{"compound": "CaHf2SeS3", "space_group": "Pm", "method": "r2SCAN meta-GGA", "width of the clear window above the lowest plasmon [eV]": 0.10, "width of the hyperbolic range of photon energy [eV]": 1.02, "chroma C*": 24, "lightness L*": 48, "redness a*": 5, "yellowness b*": -23}
{"compound": "SrCaLaN2", "space_group": "P3m1", "method": "r2SCAN meta-GGA", "volume [Å³ per atom]": 23.6}
{"compound": "Sn2(PO4)(OH)", "space_group": "P1", "system": "wavelength: 1064", "method": "at 1064 nm, r2SCAN carried to HSE06's gap by Miller's rule", "phase-matched effective d at 1064 nm in the best direction [pm/V]": 2.02, "phase-matched d²/n³ at 1064 nm [pm²/V²]": 0.57, "powder's d at 1064 nm [pm/V]": 3.00, "largest d for like polarisations at 1064 nm [pm/V]": 4.63}
{"compound": "Ta4ReC5", "space_group": "R3m", "method": "time-dependent LDA", "main peak of electron energy loss by TDDFT [eV]": 26.4}
{"compound": "SnNbCl7", "space_group": "Cm", "method": "r2SCAN+rVV10 with independent particles and HSE06's gap", "electronic permittivity by independent particles": 4.99, "spread of the onset of absorption between polarisations [eV]": 0.44, "limiting solar efficiency of a film 500 nm thick [%]": 19.6, "absorption coefficient at 589 nm [per μm]": 0.00}
{"compound": "YAlSi2", "space_group": "P-3m1", "method": "anisotropic Eliashberg theory in r2SCAN", "superconducting temperature by anisotropic Eliashberg theory in r2SCAN [K]": 0.3}
{"compound": "YCl", "space_group": "R-3m", "method": "r2SCAN+rVV10", "computed band gap [eV]": 0.00}
{"compound": "Cs2K8U5O20", "space_group": "I4/mmm", "method": "r2SCAN meta-GGA", "electronic permittivity": 3.63}
{"compound": "Mn2RuPt", "space_group": "P4/mmm", "method": "DFT (PBE)", "formation energy [eV per atom]": -0.21}
{"compound": "Na2Au6In5", "space_group": "Pm-3", "method": "r2SCAN meta-GGA", "computed band gap [eV]": 0.00}
{"compound": "MgNiF4", "space_group": "Cmmm", "method": "r2SCAN meta-GGA", "density [g/cm³]": 4.01, "energy above competing phases [meV/atom]": 5, "cohesive energy [eV/atom]": 4.69}
{"compound": "CuSc2S4", "space_group": "Fd-3m", "method": "a learned potential, at 300 K with vibrations, on a structure that the potential relaxed and DFT didn't", "volume at 300 K with vibrations by a learned potential [Å³ per atom]": 20.00}
{"compound": "RbGeCl3", "space_group": "P213", "method": "r2SCAN meta-GGA", "volume [Å³ per atom]": 35.3, "experiment": "RbGeCl3 (P21/m): volume 30.86 Å³/atom (diffraction)"}
{"compound": "Cd2InAlS4", "space_group": "I-42m", "method": "HSE06 hybrid DFT", "formation energy [eV per atom]": -0.75}
{"compound": "Na2Sn(OH)6", "space_group": "R-3", "method": "a symmetry test for polarity (on r2SCAN+rVV10's structure)", "ideal switching field [MV/cm]": 0.0}
{"compound": "HgBeF4", "space_group": "I41/a", "method": "r2SCAN meta-GGA", "formation energy [eV per atom]": -2.55}